Crystal	Space group	Case	observed	Theory	Calculated smallest direct gap [eV]
ordered Ba₀.₈Ca₀.₂Se	R-3m	-	-	r2SCANh	3.207
In₂GaPAs₂	P3m1	-	-	PBEsol0	1.114
Sn₄Pb₂SeTe₅	P3m1	-	-	B1WC	0.524
GaAl₂P₃	Imm2	+1% uniaxial strain along [100]	-	B3LYP	3.309
α-magnesium sesquicarbide	-	-	-	DFT-PBEsol	2.596
AuRhF₄	Cmmm	on the lattice of AgRhF4	-	HSE06+D3(BJ)	1.745
RbAg₂AuS₂	C2/m	+0.8% biaxial strain in the (010) plane	-	r2SCAN+rVV10	2.337
LiNbO₃ (lithium niobate)	P4mm	-	LiNbO3 (R3c): smallest direct gap 4.12 eV (optical absorption)	hybrid DFT (HSE06)	4.203